Crystal  Symmetry  System  Functional  Remark  Result  measured
HfNb4C3  P63/mmc  Zr substituting for Hf, 25% Zr  rev-vdW-DF2  -  N(E) within ~0.4 eV of E_F 0.573 states/eV per atom  -
hexagonal NbBC  #187  -  GGA-PBEsol  -  N(E) within ~0.4 eV of E_F 0.360 states/eV per atom; VRH shear modulus G 164.9 GPa; E_Hill 418.4 GPa; Γ-point frequency of the computational cell's topmost phonon branch 869.1 cm-1; Hill-averaged Poisson ratio 0.268; v_L (polycrystal) 8.583 km s⁻¹  -
trigonal WMoCuAl₉  #149  -  GGA-PBEsol  -  N(E) within ~0.4 eV of E_F 0.481 states/eV per atom  -
WMoCrC3  P3m1  neutral W-on-Mo antisite, 24-atom cell  HSE06 hybrid DFT  doubtful: the average over energy may be far from the value at the Fermi level itself, and can even change the other way  N(E) within ~0.4 eV of E_F 0.157 states/eV per atom  -
rhombohedral Sc₄PdNi₂Cu  #166  neutral vacant palladium site, 32-atom cell  r2SCAN+SOC  -  N(E) within ~0.4 eV of E_F 0.684 states/eV per atom  -
hexagonal Hf₅Ge₃  #193  germanium-site cobalt, 1 in 12  r2SCAN meta-GGA  -  N(E) within ~0.4 eV of E_F 0.539 states/eV per atom  -
CePd2Ge2  I4/mmm  -  HSE06 hybrid DFT  -  N(E) within ~0.4 eV of E_F 0.416 states/eV per atom; spin polarisation in the vicinity of the Fermi level 0.15 %; highest spin moment of any atom 0.959 μ_B  ordered moment 0.85 μB (ThCr2Si2-type tetragonal, powder, for Ce, 1.8 K, neutron diffraction)
hexagonal Ti₂Mn₃Si  #194  -  HSE06 hybrid DFT  -  N(E) within ~0.4 eV of E_F 0.625 states/eV per atom  -